DFT results

Compound & Symmetry & Case & Theory & Calculated band gap [eV] & observed \\
\hline
Cd2 S1 Se1 & P-4m2, No. 115 & - & DFT-PBE & 0.71 & - \\
cubic YOF & F-43m, No. 216 & - & GW (G₀W₀@PBE) & 7.78 & YOF (R-3m): band gap = 7.2 eV (powder) \\
Cd1 La4 O1 S6 & P6_3mc, No. 186 & - & PBE+U & 2.34 & - \\
Mo3 Te8 W1 & Pm, No. 6 & under biaxial strain of -1.5% in the (001) plane & PBE+D3(BJ) & 0.00 & - \\